{"compound": "Zn5Se2Te3", "space_group": "R3m", "method": "Stillinger-Weber (force field)", "V/N [Å3/atom]": 26}
{"compound": "ZnGa2Se4", "space_group": "Ama2", "system": "-1% biaxial strain in the (001) plane", "experimental value": "unstrained ZnGa2Se4 (defective stannite, I-42m): band gap 2.44 eV (single crystal, 0 K, temperature-dependent optical absorption)", "method": "PBEsol", "theoretical VBM–CBM gap [eV]": 0.8}
{"compound": "PdK2C2", "space_group": "P-3m1, No. 164", "system": "biaxial ε_∥ = -0.75%, (10-10) plane", "method": "r2SCAN", "E(ε) − E(0) [meV/atom]": 1.415, "average of the two in-plane principal stresses (tension taken as positive) [GPa]": -1.171}
{"compound": "SbPF10", "space_group": "P-1, No. 2", "method": "PBE+D3", "effective mass of electrons [m₀]": 1.25}
{"compound": "KHF2", "space_group": "I4/mcm", "experimental value": "volume 13.68 Å³/atom (diffraction)", "method": "LDA", "V/N [Å3/atom]": 12}
{"compound": "NbTaAg2O6", "space_group": "R3, No. 146", "method": "PBEsol", "directionally averaged hole effective mass (harmonic mean) [m₀]": 1.645}
{"compound": "GaSc6N7", "space_group": "Immm, No. 71", "system": "+1% biaxial strain in (100), no Poisson relaxation", "method": "PBEsol", "E(ε) − E(0) [meV/atom]": 3.331, "average of the two in-plane principal stresses (tension taken as positive) [GPa]": 5.069}
{"compound": "Sb2TaMoO8", "space_group": "I-4, No. 82", "method": "SevenNet-l3i5 (machine-learned potential)", "V/N [Å3/atom]": 13}